[rVV10] ScOBr (Imma): formation energy = -2.9 eV per atom
[r2SCANh] trigonal CaInFeF6 (P312, no. 149): computed band gap = 2.5 eV
[GGA-PBEsol] tetragonal BaAg2P2 (I4/mmm, no. 139): density of states within about 0.2 eV of the Fermi level = 0.329 states/eV per atom
[LDA] monoclinic NbCdI4 (C2/m, no. 12): volume = 31 Å³ per atom
[HSE06] trigonal Al3NP2 (P3m1, no. 156), P = 5 GPa: lattice constant a = 3.546 Å, lattice constant c = 8.867 Å, density = 2.698 g/cm³, mean distance to the nearest neighbour = 2.101 Å, shortest distance from P to its first shell of neighbours = 2.250 Å, longest distance from P to its first shell of neighbours = 2.312 Å
[r²SCAN] Li2GaO2F (P-3m1): volume = 9 Å³ per atom
[vdW-DF-cx] rhombohedral caesium dichlorobromide (CsBrCl2) (R-3m, no. 166): volume = 32 Å³ per atom
[MACE-MPA-0 (machine-learned potential)] InGa2BP4 (R3m): lowest optical phonon at the zone centre (negative if imaginary) = 54.38 cm⁻¹
[HISS] B1 zirconium mononitride, shear strain of +4.5% between the [001] and [110] directions: lowest optical phonon at the zone centre (negative if imaginary) = 518.0 cm⁻¹
[r²SCAN] rhombohedral LaYSiSe (R3m, no. 160), at the lattice parameters of LaYGeSe: resistivity times mean free path, ρλ (in the basal plane) = 83.53 10⁻¹⁶ Ω m², resistivity times mean free path, ρλ (along c) = 104.8 10⁻¹⁶ Ω m²
[BEEF-vdW] trigonal Zr3Se4Te2 (P-3m1, no. 164): volume = 29 Å³ per atom
[r²SCAN] rhombohedral KScSe2 (R3m, no. 160): mean electronic relative permittivity = 5.742, long-wavelength refractive index (mean over directions) = 2.396
[HSE06+D3(BJ)] triclinic PdPtSn2S8 (P-1, no. 2), biaxial ε∥ = +1.2%, (100) plane: lowest optical phonon at the zone centre (negative if imaginary) = 77.57 cm⁻¹
[r²SCAN] Cu2HgGeS2Te2 (C2), +2% biaxial strain in the (010) plane, other dimensions held: energy relative to the unstrained cell = 7.416 meV/atom, mean in-plane stress, positive in tension = 2.359 GPa
[GGA-PBEsol] tetragonal LaAgOSe (P4/nmm, no. 129): elastic Debye temperature = 283.0 K
[PBEsol+DMFT] cubic tetracobalt nitride (Co4N) (Pm-3m, no. 221), biaxial ε∥ = +1.6%, (001) plane: largest lasting moment of a d shell in the paramagnet = 1.770 μB, largest instantaneous moment of a d shell = 1.937 μB
[HLE17] trigonal Ga3NPAs (P3m1, no. 156): density of states within about 0.2 eV of the Fermi level = 0.076 states/eV per atom
[GGA-PBEsol] monoclinic palladium selenate (PdSeO4) (C2/c, no. 15): shortest distance from O to its first shell of neighbours = 1.680 Å, longest distance from O to its first shell of neighbours = 1.684 Å
[HSE06] triclinic Zn2Hg2SeS3 (P1, no. 1), at the lattice parameters of Zn2Cd2SeS3: lowest optical phonon at the zone centre (negative if imaginary) = 26.96 cm⁻¹
[GGA-PBEsol] tetragonal Ga2AlN3 (I-4m2, no. 119), biaxial ε∥ = -1.5%, (110) plane: static dielectric constant = 10
[vdW-DF-C09] tetragonal BaMn2Sb2 (I4/mmm, no. 139), ε_[100] = +2%, uniaxial (remark: not the ground state): density of states within about 0.2 eV of the Fermi level = 0.851 states/eV per atom, spin polarisation near the Fermi level = -43.03 %, largest spin moment on one atom = 3.443 μB; vs expt.: BaMn2Sb2 (I4/mmm): ordered moment = 3.83 μB (for Mn, at 6 K, by neutron diffraction, on a single crystal)
[r²SCAN] YZnSn2 (P4/nmm): density of states within about 0.2 eV of the Fermi level = 0.377 states/eV per atom
[LDA] tetragonal CaMgGa3 (I-4m2, no. 119): volume = 20 Å³ per atom
[LDA] HfZrTi2As2 (I4mm), at 5 GPa: density of states within about 0.2 eV of the Fermi level = 0.495 states/eV per atom
[GGA-PBEsol] monoclinic Rb4HFBr2 (P2/m, no. 10): volume = 31 Å³ per atom
[GGA-PBEsol] rhombohedral AgNaSn2Br6 (R3, no. 146): elastic constant C13 = 18.80 GPa, elastic constant C33 = 26.65 GPa, elastic constant C44 = 5.80 GPa, Poisson's ratio (Hill average) = 0.414, longitudinal speed of sound in a polycrystal = 2.426 km/s, transverse speed of sound in a polycrystal = 0.927 km/s
[DD-RSH-CAM] trigonal zinc(II) oxide (ZnO) (P3m1, no. 156): computed band gap = 3.8 eV; vs expt.: ZnO (phase not stated): band gap = 3.2 eV (near room temperature)
[r²SCAN] rhombohedral Cu3Pt (R-3m, no. 166) (remark: without LO-TO splitting): highest zone-center phonon = 253 cm⁻¹
[r²SCAN] Sr2AlGeP (P21/m): formation energy = -0.9 eV per atom
[SevenNet-0 (machine-learned potential)] NiWO4 (P2/c), +1% biaxial strain in the (001) plane (remark: not the ground state): energy relative to the unstrained cell = 1.450 meV/atom, mean in-plane stress, positive in tension = 2.053 GPa
[r²SCAN] monoclinic Sr6AsN (C2/m, no. 12): lowest optical phonon at the zone centre (negative if imaginary) = 53.15 cm⁻¹
[r²SCAN] tetragonal K2CdZrO4 (I-4, no. 82), at the lattice parameters of K2CdTiO4 (remark: without LO-TO splitting): highest zone-center phonon = 733 cm⁻¹